Calculated properties

1. orthorhombic monochlorogermane in Cmc2₁, no. 36: HSE06+D3 calculated band gap 6.0 eV
2. tetragonal hafnium(IV) oxide in P4₂/nmc, no. 137: hybrid DFT (HSE06) calculated band gap 6.3 eV; vs experiment: HfO2 (phase not stated): band gap = 6.0 eV
3. PbPdBr6 in P42/m: hybrid DFT (HSE06) calculated band gap 1.7 eV
4. cubic CaCu₂Sn in Fm3̄m, no. 225: DFT (r2SCAN) calculated band gap 0.0 eV
5. cubic Cs₂F₆Th in Fm3̄m, no. 225: r2SCAN+rVV10 calculated band gap 7.3 eV
6. zircon-type ScAsO4 in I41/amd: hybrid DFT (HSE06) calculated band gap 6.0 eV
7. trigonal Mg₂Sb₂Zn in P3m1, no. 156: hybrid DFT (HSE06) calculated band gap 0.3 eV
8. Cu2AlBS4 in I-4: r2SCAN+rVV10 calculated band gap 2.1 eV
9. triclinic HMgNa₃O₈P₂ in P1̄, no. 2: hybrid DFT (HSE06) calculated band gap 6.9 eV
10. Ag2SrGeS4 in I-42m: hybrid DFT (HSE06) calculated band gap 1.4 eV; vs experiment: band gap = 1.73 eV (tetragonal Ag2BaGeS4 type, powder, diffuse reflectance)
11. CuBe2AlSe4 in Pc: hybrid DFT (HSE06) calculated band gap 3.2 eV
12. LiTlF4 in I41/a: hybrid DFT (HSE06) calculated band gap 4.7 eV
13. Ga2ZrI6 in P-31m: hybrid DFT (HSE06) calculated band gap 1.4 eV
14. tetragonal AlRbSb₂ in P4̄2₁m, no. 113: hybrid DFT (HSE06) calculated band gap 1.8 eV
15. TlAuF6 in R-3m: hybrid DFT (HSE06) calculated band gap 3.3 eV
16. trigonal AuK₃O₃Sn₂ in P3̄m1, no. 164: hybrid DFT (HSE06) calculated band gap 1.5 eV